Calculated properties

| crystal | symmetry | system | functional | calculated bandgap energy [eV] | experiment |
|---|---|---|---|---|---|
| β-GaS | P63/mmc | - | HSE06@PBE | 2.31 | band gap = 2.5 eV |
| lithium calcium gallium arsenide (LiCa4GaAs4) | Cm, monoclinic | (010) surface, slab thickness = 6.4 Å | PBE+D3(BJ) | 0.37 | - |
| Sb2S3 | C2/m, monoclinic | sheet, 1 monolayer | GLLB-SC | 2.40 | bulk Sb2S3 (stibnite, Pnma): band gap = 1.72 eV |
| Co | Fm-3m | (110) surface, 8.6 Å film | WC | 0.00 | bulk Co (A1, Fm-3m): band gap = 0 eV (metallic, no gap) |
| CsCl-type KCl | - | - | MS2 | 5.54 | KCl (Fm-3m): optical gap = 7.8 eV (lowest absorption peak) |
| BaSrZr2O6 | P4/mmm | - | DFT (PBEsol) | 3.23 | - |
| VNbSe4 | P21/c | - | hybrid DFT (HSE06) | 0.00 | - |
| rock-salt ZrN | Fm-3m | - | optB88-vdW | 0.00 | band gap = 0 eV (NaCl type, a metal, no gap) |
| In2PAs | R3m | (11-20) surface, 8.5 Å film | DFT (r2SCAN) | 1.42 | - |
| calcium antimonide (Ca2Sb) | I4/mmm, tetragonal | - | DFT (PBE) | 0.00 | - |
| CuPt-type InGaAs2(11-20) | - | slab thickness = 10.6 Å | DFT (LDA) | 0.73 | bulk Ga0.5In0.5As (alloy, F-43m): band gap = 0.75 eV |
| MgCdSTe(11-20) | R3m, rhombohedral | slab thickness = 4.3 Å | hybrid DFT (HSE06) | 3.47 | - |
| tantalum titanium phosphide (TaTiP2) | P4/mmm, tetragonal | - | DFT (PBE) | 0.00 | - |
| Al2TeSe | R3m | sheet, 2 layers | hybrid DFT (HSE06) | 2.05 | - |
| 1T-HfS2 | - | sheet, layer count 2 | PBE+D3(BJ) | 1.13 | bulk HfS2 (P-3m1): band gap = 1.96 eV (indirect) |
| RuNi2Al3 intermetallic | Cmmm, orthorhombic | - | DFT (r2SCAN) | 0.00 | - |